DFT-r2SCAN predicts that zinc-blende beryllium selenide (pressure: 10 GPa) has a volume of 15.5 Å^3/atom. mBEEF gives tetragonal Al5AsBi2P2 (No. 119) a volume of 25.0 Å^3/atom. PBEsol+D3(BJ) predicts that trigonal AsGa3P2 (No. 156) (+1.5% equibiaxial strain in (0001)) has a volume of 21.3 Å^3/atom. PET-OMAD-S (machine-learned potential) gives A15 InNb3 (-1% equibiaxial strain in (110)) a volume of 18.1 Å^3/atom. Experimentally, unstrained InNb3 (Pm-3n) has a volume of 18.64 Å³/atom (diffraction). DFT-PBEsol gives cubic AlMnNi2 (No. 225) a volume of 11.6 Å^3/atom. DFT-HSE06 gives Ti2ZnSn (P4/mmm) a volume of 17.2 Å^3/atom. rev-vdW-DF2 predicts that hexagonal BaLaZn4 (No. 191) has a volume of 25.0 Å^3/atom. MACE-MPA-0+D3(BJ) (machine-learned potential) predicts that monoclinic AlAsGaIn2P3 (No. 8) (-0.5% equibiaxial strain in (010)) has a volume of 23.4 Å^3/atom. PET-OMAD-S (machine-learned potential) gives Al4NAsSb2 (R3m) a volume of 22.3 Å^3/atom. DFT-HSE06 gives LaPt5Al2 (I4/mmm) a volume of 16.5 Å^3/atom. DFT-PBEsol predicts that cubic Cl6CuPdRb2 (No. 225) has a volume of 22.7 Å^3/atom. HSEsol predicts that chalcopyrite AgFeSe2 has a volume of 23.6 Å^3/atom. DFT-PBEsol predicts that cubic antiperovskite Ca3GeO (No. 221) ([001] axis strained uniaxially by -0.75%) has a volume of 20.3 Å^3/atom. As measured, unstrained Ca3GeO (Pm-3m) has a volume of 21.14 Å³/atom (diffraction). DFT-r2SCAN gives orthorhombic aluminium tetraoxycarbide (No. 36) a volume of 12.4 Å^3/atom. When it is measured, the volume is 12.46 Å³/atom (diffraction). HSEsol predicts that kesterite Ag2SnTe4Zn has a volume of 31.1 Å^3/atom. DFT-PBEsol predicts that rhombohedral ordered Mg0.5Hg0.5S (No. 166) has a volume of 23.8 Å^3/atom.